AuSn4 (Ccce), +2.4% uniaxial strain along [001] | GGA-PBEsol | DOS near E_F (about ±0.2 eV) 0.440 states/eV per atom
CoPtPdNi (Cmmm) | GGA-PBE | DOS near E_F (about ±0.2 eV) 1.254 states/eV per atom | DOS spin polarization near E_F -61.92 % | maximum local spin moment 1.947 Bohr magnetons
awaruite (FeNi3) | DFT-LDA | DOS near E_F (about ±0.2 eV) 0.758 states/eV per atom | DOS spin polarization near E_F -58.83 % | G_H 124.5 GPa | Hill-averaged Young's modulus 323.6 GPa | c11 363.6 GPa | c12 222.4 GPa [measured: C11 = 250.8 GPa (rectangular parallelepiped resonance), C12 = 148 GPa (298 K)]
L10 PdPt (P4/mmm), under biaxial strain of -0.75% in the (001) plane | GGA-PBE | DOS near E_F (about ±0.2 eV) 1.906 states/eV per atom | mean carrier speed at the Fermi energy 3.243 10⁵ m/s | strain energy per atom 1.155 meV/atom | mean biaxial stress (tension positive) -1.584 GPa
Si4TaTi (Amm2), using the ZrTiSi4 cell parameters | r²SCAN | DOS near E_F (about ±0.2 eV) 0.464 states/eV per atom
NbWO4 (Cmmm), -2.4% biaxial strain in the (100) plane | TPSS | DOS near E_F (about ±0.2 eV) 0.438 states/eV per atom
Ge4Ru3Si (P3m1), under biaxial strain of -2.25% in the (0001) plane | PBE+SOC | DOS near E_F (about ±0.2 eV) 0.719 states/eV per atom
NiAs-type NbS (P63/mmc) | LDA+SOC | DOS near E_F (about ±0.2 eV) 0.676 states/eV per atom | mean carrier speed at the Fermi energy 5.051 10⁵ m/s
AlB3P4 (Imm2) | DFT-LDA (remark: doubtful) | DOS near E_F (about ±0.2 eV) 0.040 states/eV per atom
CaBe2Ge2-type As2Pt2Sr, under biaxial strain of -1.5% in the (001) plane | GGA-PBEsol | DOS near E_F (about ±0.2 eV) 0.517 states/eV per atom | strain energy per atom 3.145 meV/atom | mean biaxial stress (tension positive) -1.658 GPa
hafnium silicon telluride (P4/nmm) | DFT-LDA | DOS near E_F (about ±0.2 eV) 0.174 states/eV per atom
antiperovskite CLa3Pb | GGA-PBEsol | DOS near E_F (about ±0.2 eV) 0.532 states/eV per atom
CoRh (R-3m), pressurized to 8 GPa | PBE+rVV10L | DOS near E_F (about ±0.2 eV) 1.516 states/eV per atom | mean carrier speed at the Fermi energy 3.638 10⁵ m/s | DOS spin polarization near E_F -12.95 % | maximum local spin moment 1.666 Bohr magnetons
rock-salt TiN (Fm-3m) | WC | DOS near E_F (about ±0.2 eV) 0.408 states/eV per atom | mean carrier speed at the Fermi energy 7.253 10⁵ m/s | G_H 199.2 GPa | Hill-averaged Young's modulus 489.6 GPa | c11 635.5 GPa | c12 133.6 GPa [measured: shear modulus = 192 GPa (cubic), Young's modulus = 440 GPa, C11 = 625 GPa (cubic), C12 = 171 GPa (cubic)]
PbPd2V (Fm-3m) | revPBE (remark: not the ground state) | DOS near E_F (about ±0.2 eV) 1.030 states/eV per atom | mean carrier speed at the Fermi energy 2.907 10⁵ m/s | DOS spin polarization near E_F 56.39 % | maximum local spin moment 2.488 Bohr magnetons
platinum silicide (P4/nmm) | WC | DOS near E_F (about ±0.2 eV) 0.128 states/eV per atom
CaTiN2 (P-6m2), on the lattice of SrTiN2 | GGA-PBEsol (remark: doubtful) | DOS near E_F (about ±0.2 eV) 0.069 states/eV per atom
Au3CuSn4 (P2/m) | r²SCAN | DOS near E_F (about ±0.2 eV) 0.320 states/eV per atom
AsPTa2 (Imm2), (001)-plane biaxial strain: -3%, cell clamped out of plane | GGA-PBEsol | DOS near E_F (about ±0.2 eV) 0.129 states/eV per atom | strain energy per atom 51.10 meV/atom | mean biaxial stress (tension positive) -17.84 GPa
Co2FeNi (C2/m) | GGA-PBEsol | DOS near E_F (about ±0.2 eV) 1.092 states/eV per atom | mean carrier speed at the Fermi energy 2.595 10⁵ m/s | DOS spin polarization near E_F -72.64 % | maximum local spin moment 2.574 Bohr magnetons
silver aluminum telluride (Amm2), pressurized to 2 GPa | DFT-LDA | DOS near E_F (about ±0.2 eV) 0.235 states/eV per atom | mean carrier speed at the Fermi energy 9.249 10⁵ m/s
fcc nickel, pressurized to 3 GPa | GGA-PBEsol | DOS near E_F (about ±0.2 eV) 1.604 states/eV per atom | mean carrier speed at the Fermi energy 2.956 10⁵ m/s | DOS spin polarization near E_F -79.19 % | maximum local spin moment 0.657 Bohr magnetons | intraband plasma frequency ω_p (isotropic average) 7.429 eV | orientationally averaged ρλ figure of merit 3.825 10⁻¹⁶ Ω m² [measured: Ni (Fm-3m): product of resistivity and mean free path = 18.3 10⁻¹⁶ Ω m² (film, 295 K, by Fuchs' model, Fuchs-Sondheimer fit of resistivity against thickness); Ni (Fm-3m) at ambient pressure: ordered moment = 0.62 μB (for Ni, neutron scattering), plasma energy = 4.88 eV (Drude fit by eye to infrared optical constants)]
Li4CoAuIn2 (R3m), on the lattice of Li4CoCuIn2 | GGA-PBE | DOS near E_F (about ±0.2 eV) 0.483 states/eV per atom
AlBTi3 (Pm-3m) | GGA-PBEsol | DOS near E_F (about ±0.2 eV) 0.612 states/eV per atom